{"formula": "CuBaB₂O₅", "sg": "C2", "xc": "r2SCAN+rVV10", "atomic volume [Å³/atom]": 12.9, "observed": "volume 13.04 Å³/atom (diffraction)"}
{"formula": "antifluorite K2Se", "sg": "Fm-3m", "xc": "revPBE", "theoretical band-gap energy [eV]": 2.19}
{"formula": "D019 InSc₃", "xc": "HSE06 hybrid DFT", "ΔHf [eV per atom]": -0.34}
{"formula": "gamma-CuI", "sg": "F-43m", "xc": "DFT-LDA", "aggregate shear modulus [GPa]": 18.6, "polycrystalline elastic modulus E [GPa]": 50.3, "isotropic Poisson's ratio": 0.352, "C11 [GPa]": 70.9, "C12 [GPa]": 49.3, "C13 [GPa]": 49.3, "observed": "C11 45.1 GPa (sphalerite), C12 30.7 GPa (sphalerite)"}
{"formula": "chalcopyrite copper gallium selenide", "xc": "HSEsol", "characteristic Debye temperature Θ [K]": 289, "observed": "Debye temperature 275 K (chalcopyrite)"}
{"formula": "Ga₃Nd₃Ge₂O₁₀S₃", "sg": "P6̄2c", "xc": "PBE+D3", "atomic volume [Å³/atom]": 15.4}
{"formula": "CrOCl (chromium(III) oxychloride)", "sg": "Pmmn", "xc": "vdW-DF-cx", "atomic volume [Å³/atom]": 15.9}
{"formula": "Pd(IO₃)₂ (palladium iodate)", "sg": "Pbca", "xc": "LAK", "a-axis length [Å]": 6.032, "b [Å]": 6.228, "c-axis length [Å]": 15.034, "observed": "a = 5.839, b = 6.037, c = 15.071 Å (293 K, diffraction, on the paper's own axes)"}